First-principles data

SevenNet-0 (machine-learned potential) run on In2Ga3As2Sb3 [Imm2] (remark: without LO-TO splitting) finished: highest zone-center phonon = 204 cm-1
DFT-PBEsol run on TaHf₅GeC₃ [P3m1, #156] finished: calculated band gap = 0.00 eV
PET-OMat-S (machine-learned potential) run on Ag₂BrI [P4/mmm, #123] finished: volume = 27.1 Å³/atom
DFT (LDA) run on Ga₃PdNi₂Mg₃ [P6̄, #174], +2% uniaxial strain along [11-20] finished: density of states within about 0.2 eV of the Fermi level = 0.442 states/eV per atom
DFT-PBEsol run on Cu₂SrO₂ [I4₁/amd, #141], +1.5% biaxial strain in the (100) plane finished: calculated smallest direct gap = 1.672 eV [measured: unstrained Cu2SrO2 (tetragonal, I41/amd): band gap = 3.3 eV (direct)]
MACE-MPA-0 (machine-learned potential) run on AuIr₃Y₄ [P4/mmm, #123] finished: volume = 21.1 Å³/atom
MS-PBEl run on Zn₂Cd₃S₅ [I4̄m2, #119] finished: calculated band gap = 1.72 eV
HSE06+D3 run on C₁₀H₁₀O₄S₂ [P1̄, #2] finished: volume = 10.0 Å³/atom [measured: volume = 10.29 Å³/atom (296 K, diffraction)]